DFT results

[DFT-PBEsol] Au₂N₃PRb₂Zr₂ in Fmm2: volume = 24.9 Å³/atom
[DFT-r2SCAN] In₃N₈Sc₄Y in Pm, biaxially strained by +0.8% in the (001) plane: energy relative to the unstrained cell = 1.928 meV/atom, mean in-plane stress, positive in tension = 3.441 GPa
[HSE03] InGa3AlP5 in R3m, +1.5% biaxial strain in the (0001) plane: calculated band gap = 1.74 eV
[PET-OMat-S (machine-learned potential)] Al₂Cu₂S₃Se in C2: volume = 19.5 Å³/atom
[PBE+D3(BJ)] In4Te2SeS in Cm: bulk modulus = 25 GPa
[MACE-MPA-0 (machine-learned potential)] Ag₂CaO₂ in C2/c: formation energy = -1.28 eV/atom
[DFT-PBEsol] GeO₈Si₂Sn in P3, under 4 GPa pressure: mean electron effective mass = 0.53 m_e
[B3LYP] C₅Si₄Sn in P3m1, biaxially strained by +0.5% in the (112̄0) plane: calculated smallest direct gap = 3.800 eV
[HSE06@PBE] In6AlGaTe8 in Amm2: calculated smallest direct gap = 0.605 eV
[DFT-PBEsol] AlH₆Li₃ in R3̄, [0001] axis strained uniaxially by +3% (remark: without LO-TO splitting): highest zone-center phonon frequency = 1611 cm-1; vs measured: unstrained AlH6Li3 (R-3): highest zone-centre phonon = 1604 cm⁻¹ (Raman)
[SevenNet-0 (machine-learned potential)] O₄ScTa in I4₁md: formation energy = -3.22 eV/atom
[MS2] Al₂TiW in Pmmm: calculated band gap = 0.00 eV
[DFT-PBE] SSe₂Sn₃ in Immm: bulk modulus = 50 GPa
[AM05] GeO₆Si₂ in C2, biaxially strained by +1.5% in the (100) plane: mean electron effective mass = 0.56 m_e
[vdW-DF2] KIr4O8 in I4/m, -1% uniaxial strain along [001] (remark: doubtful: the average over energy may be far from the value at the Fermi level itself, and can even change the other way): density of states within about 0.4 eV of the Fermi level = 0.543 states/eV per atom
[DFT-PBEsol] AgCoSi₂ in Pmn2₁, under 6 GPa pressure: lattice constant a = 3.087 Å, lattice constant b = 5.657 Å, lattice constant c = 6.053 Å, density = 7.005 g/cm³, mean distance to the nearest neighbour = 2.319 Å, shortest distance from Ag to its first shell of neighbours = 2.383 Å
[PBE+D3(BJ)] AuSn₃ in Fm3̄m (remark: without LO-TO splitting): highest zone-center phonon frequency = 100 cm-1
[MACE-MPA-0 (machine-learned potential)] GaIn₂O₆Sc in R3: volume = 12.1 Å³/atom
[DFT-r2SCAN] orthorhombic perovskite BaO₃Pb, [100] axis strained uniaxially by +0.5%: longest distance from Pb to its first shell of neighbours = 2.180 Å, mean transverse strain = -0.120 %
[Vashishta (force field)] O₂Si in P6₂22, biaxially strained by +3% in the (101̄0) plane (remark: without LO-TO splitting): highest zone-center phonon frequency = 560 cm-1; vs measured: unstrained O2Si (rutile (stishovite), P42/mnm): highest zone-centre phonon = 967 cm⁻¹ (Raman scattering)
[DFT-PBEsol] Co₃Ir in P4/mmm (remark: doubtful): net magnetic moment = 1.07 μB/atom
[PET-OMat-S (machine-learned potential)] C₃Hf₄N₄Ti₃ in I4mm: shear modulus (Hill average) = 166.8 GPa, Young's modulus (Hill average) = 408.4 GPa, elastic constant C11 = 453.0 GPa, elastic constant C12 = 152.4 GPa, elastic constant C13 = 115.8 GPa, elastic constant C33 = 548.7 GPa
[DFT-PBE] CuTi in Amm2: density of states within about 0.2 eV of the Fermi level = 1.051 states/eV per atom
[LAK] Ca₃O₂Se in P3̄m1: volume = 17.7 Å³/atom
[B3LYP] SSeSn in P2/m: calculated smallest direct gap = 2.138 eV
[PBE+rVV10L] Mo₄S₃Te₅ in Pm, biaxially strained by +3% in the (001) plane: calculated band gap = 0.28 eV
[DFT-r2SCAN] LaO₃Sc in P3m1: calculated smallest direct gap = 4.173 eV; vs measured: LaO3Sc (Pnma): band gap = 6.0 eV (onset of optical conductivity)
[DFT-PBEsol] TaW7 in P2/m, -2.25% uniaxial strain along [001], other dimensions held: mean distance to the nearest neighbour = 2.692 Å, shortest distance from Ta to its first shell of neighbours = 2.693 Å, longest distance from Ta to its first shell of neighbours = 2.746 Å
[DFT (LDA)] Hf₃N₆Ti₂Zr in P1̄: density of states within about 0.4 eV of the Fermi level = 0.370 states/eV per atom
[DFT-PBEsol] CdHgTe2 in Pmn21: lattice constant a = 4.595 Å, lattice constant b = 7.950 Å, lattice constant c = 7.546 Å, density = 6.846 g/cm³, mean distance to the nearest neighbour = 2.815 Å
[MACE-MPA-0 (machine-learned potential)] MgO₈W₂Zn in P2, biaxially strained by -2% in the (001) plane: volume = 11.3 Å³/atom
[PBE+D4] AgGaSeTe in P4/mmm: density of states within about 0.2 eV of the Fermi level = 0.409 states/eV per atom, mean Fermi velocity = 8.354 10⁵ m/s